First-principles data

crystal; space group; case; expt.; method; remark; formation energy from the elements [eV/atom]
ScMgAlO4; Imma; -; -; LDA; -; -3.50
Ti2N2ClBr; R3m; -; -; LDA; -; -2.03
ordered SiTe1.5S0.5; C2; -; -; PBE; -; -0.17
TaWN2; P-6m2; -; -; PBE; doubtful: it includes the strain energy of another functional's geometry; -0.78
InAlS3; P63/mmc; -; -; LDA; -; -0.87
In6As5Sb; P3m1; -; -; PET-OMat-S (machine-learned potential); -; -0.20
B2NP; R3m; -; -; LDA; doubtful: it includes the strain energy of another functional's geometry; -0.45
W2Mo3S3Se7; Cm; ultrathin sheet, 1 layer; -; r2SCAN+D3(BJ); -; -0.72
CaNiPI; R3m; ultrathin sheet, 1 layer; -; LDA; -; -0.81
CaGaN; P4/nmm; -; -; PBE; doubtful: it includes the strain energy of another functional's geometry; -0.64
Au4CuAgSn6; P3m1; -; -; LDA; doubtful: it includes the strain energy of another functional's geometry; -0.15
Ba2Pb2Zr3NbO12; I4mm; -; -; PBE; doubtful: it includes the strain energy of another functional's geometry; -2.72
Al2In4As5P; P1; -; -; PBEsol; doubtful: it includes the strain energy of another functional's geometry; -0.27
SnSi2Ge3; P3m1; -; -; PET-OMAD-S (machine-learned potential); -; 0.07
HfZr3Nb2N6; P-6m2; -; -; rev-vdW-DF2; doubtful: it includes the strain energy of another functional's geometry; -1.74
WMoSSe3; Pmn21; -; -; PBE+D3(BJ); -; -0.69
Te5Se; C2; -; -; r2SCAN+D3(BJ); -; 0.00
Cs2SnBr3I3; Fmm2; -; -; PET-OMAD-S (machine-learned potential); -; -1.23
CsCl-type NiAl; -; -; formation enthalpy -117.6 kJ/mol, or -0.60927 eV/atom (298 K); LDA; doubtful: it includes the strain energy of another functional's geometry; -0.70
GeBi2Te4; R-3m; -; formation enthalpy -149.8 kJ/mol (powder, 298 K, EMF of concentration cells); LDA; doubtful: it includes the strain energy of another functional's geometry; -0.18
PbSnSSe; R3m; -; -; PBEsol; -; -0.50
Cd2GeSiO6; P21/c; -; -; MACE-MPA-0 (machine-learned potential); -; -1.73
In3Ga3As2P3Sb; Pm; -; -; LDA; doubtful: it includes the strain energy of another functional's geometry; -0.19
Fe5CoNi4; P2/m; -; -; WC; doubtful: it includes the strain energy of another functional's geometry; -0.05
ordered InP0.5Sb0.5; R3m; -; -; PBE+D3(BJ); doubtful: it includes the strain energy of another functional's geometry; -0.09
Ge2Ga2Te5; P-3m1; -; -; r2SCAN; doubtful: it includes the strain energy of another functional's geometry; -0.10
Mg6SiSnGe; Imm2; -; -; PBEsol+D3; -; -0.22
Fe2NiNO; I4mm; -; -; LDA; doubtful: it includes the strain energy of another functional's geometry; -0.52
B2 CoAl; -; -; formation enthalpy -26.4 kcal/mol (CsCl type); RPBE; doubtful: it includes the strain energy of another functional's geometry; -0.55
Si2GeSn; R3m; -; -; PBE; doubtful: it includes the strain energy of another functional's geometry; 0.11
rhombohedral BN; -; ultrathin sheet, 1 layer; -; MS2; doubtful: it includes the strain energy of another functional's geometry; -1.33
rutile TiO2; P42/mnm; -; formation enthalpy -944 kJ/mol (rutile, 298 K); SevenNet-l3i5 (machine-learned potential); -; -3.02